Simulation summary

HfZrCN in P4/mmm, at 4.5 GPa | GGA-PBE | DOS near EF (about ±0.2 eV): 0.230 states/eV per atom | mean carrier speed at the Fermi energy: 8.667 10⁵ m/s
Co1 Ge2 Mo1 in P21, no. 4 | GGA-PBEsol | volume per atom: 13.7 Å³ per atom
Ge1 O4 Sn1 in P-3m1, no. 164, -1% biaxial strain in the (0001) plane | r2SCAN+rVV10 | calculated band gap: 2.15 eV
aluminum telluride in P61, no. 169, at 2 GPa | PET-OMat-S+D3(BJ) (machine-learned potential) | volume per atom: 28.9 Å³ per atom
Cd1 Mg1 S4 Zn2 in P3m1, no. 156, +1.5% biaxial strain in the (0001) plane | r²SCAN | volume per atom: 22.2 Å³ per atom
CoAl in P-3m1, on the lattice of CoFe | GGA-PBE | DOS near EF (about ±0.4 eV): 0.825 states/eV per atom | maximum local spin moment: 0.855 μ_B
Au2 In1 Sb3 in Imm2, no. 44 | PBE+D3 (remark: doubtful: it includes the strain energy of another functional's geometry) | E_form: 0.05 eV per atom
Hf1 O4 Sn1 in I-4, no. 82 | GGA-PBE | E_form: -2.32 eV per atom
S1 Se5 V2 Zr1 in P3m1, no. 156 | PBE+D3(BJ) | volume per atom: 20.2 Å³ per atom
tantalum nitride in P63/mmc, no. 194, -1.5% biaxial strain in the (11-20) plane | r²SCAN | volume per atom: 10.4 Å³ per atom; vs experimental value: unstrained TaN (P63/mmc): volume 9.89 Å³/atom (diffraction)
Cu4 Na2 S3 in C2/m, no. 12, +1.2% biaxial strain in the (010) plane | SevenNet-0 (machine-learned potential) | strain-induced change in total energy: 1.017 meV/atom | mean biaxial stress (tension positive): 0.823 GPa
Ga1 Sb1 Se3, sheet | HSE06@PBE (remark: doubtful) | electron affinity χ: 4.29 eV
Pb2 S1 Se2 Sn1 in Immm, no. 71, +1.5% uniaxial strain along [100] | r2SCAN+rVV10 (remark: doubtful: so small a gap may close between the k-points) | calculated band gap: 0.07 eV
Al4NPAs2 in Cm, +3% biaxial strain in the (001) plane, other dimensions held | GGA-PBEsol | strain-induced change in total energy: 19.33 meV/atom | mean biaxial stress (tension positive): 5.241 GPa
Co1 Fe1 Ni1 Ti1 in P4mm, no. 99 | GGA-PBE | volume per atom: 12.3 Å³ per atom
VGe2 in Pnma | PW91 | DOS near EF (about ±0.4 eV): 0.722 states/eV per atom
Hf3 Nb1 O8 in Pmm2, no. 25 | MACE-MPA-0 (machine-learned potential) (remark: without LO-TO splitting) | highest phonon wavenumber at q = 0 (without LO–TO splitting): 694 cm-1
O6 Ru1 Sr2 Zr1 in P4/mbm, no. 127, +1% uniaxial strain along [110] | r²SCAN | DOS near EF (about ±0.4 eV): 0.361 states/eV per atom
Al4 As3 Sb1 in P-43m, no. 215, +0.75% biaxial strain in the (001) plane | PBE0 | calculated smallest valence-to-conduction band gap at the same k-point: 2.047 eV
wurtzite aluminum arsenide, +1.2% biaxial strain in the (10-10) plane | PET-OMat-S (machine-learned potential) | strain-induced change in total energy: 2.936 meV/atom | mean biaxial stress (tension positive): 1.673 GPa
Hf1 Se3 Sn1 Te1 in Cm, no. 8, +3% biaxial strain in the (100) plane, other dimensions held | PBE+D3(BJ) | mean NN distance: 2.743 Å | shortest Hf–neighbor distance in the first coordination shell: 2.668 Å | longest Hf–neighbour distance in the first coordination sphere: 2.985 Å
Nb1 Sc1 Si1 in Fmmm, no. 69 | r²SCAN | longest Nb–neighbour distance in the first coordination sphere: 3.521 Å
As1 I1 Ni2 in R3m, no. 160 | PET-OMat-S (machine-learned potential) | E_form: 0.11 eV per atom
Si1 Sn1 in Imm2, no. 44, +2.4% biaxial strain in the (001) plane | GFN1-xTB (tight binding) | strain-induced change in total energy: 7.423 meV/atom | mean biaxial stress (tension positive): 1.820 GPa
Al1 B2 Ga1 N4 in Amm2, no. 38, -2% uniaxial strain along [001] | LDA | electron band mass: 0.68 m0
Al2 Co1 Cu2 in R3m, no. 160 | GGA-PBEsol | DOS near EF (about ±0.2 eV): 0.678 states/eV per atom | near-EF spin polarization: -36.57 % | maximum local spin moment: 0.911 μ_B
Cr1 Ge2 Te6 W1, sheet | GGA-PBEsol | E_vac − EF: 4.56 eV
lead selenide, sheet, on the lattice of SnSe | GGA-PBE | IP: 4.28 eV
4H-silicon carbide, +1.2% biaxial strain in the (0001) plane | HSE06@PBE | calculated smallest valence-to-conduction band gap at the same k-point: 4.414 eV; vs experimental value: unstrained SiC (cubic, F-43m): smallest direct gap 6.0 eV (300 K)
Ba2 O6 Ti1 Zr1 in Fm-3m, no. 225, +2% biaxial strain in the (001) plane | rigid-ion Morse (force field) (remark: without LO-TO splitting) | highest phonon wavenumber at q = 0 (without LO–TO splitting): 835 cm-1
ruthenium, -1.6% biaxial strain in the (10-10) plane | EAM (force field) (remark: without LO-TO splitting) | highest phonon wavenumber at q = 0 (without LO–TO splitting): 295 cm-1
Pd4Se3S5 in R3, +1% biaxial strain in the (10-10) plane | r²SCAN (remark: doubtful: the average over energy may be far from the value at the Fermi level itself, and can even change the other way) | DOS near EF (about ±0.4 eV): 0.556 states/eV per atom